| compound | symmetry | case | functional | volume per atom [Å³ per atom] | measured |
|---|---|---|---|---|---|
| rhombohedral NaLi2O3 | #155 | - | PBEsol | 10 | - |
| tetragonal NaGaO2 (sodium gallate) | #122 | - | r2SCAN | 13 | NaGaO2 (Pna21): volume = 13.12 Å³/atom (diffraction) |
| cubic Rb2BiIO6 | #225 | - | PBE0 | 15 | - |
| rhombohedral In4AlPAs4 | #160 | under uniaxial strain of -3% in the [11-20] direction | PBEsol | 26 | - |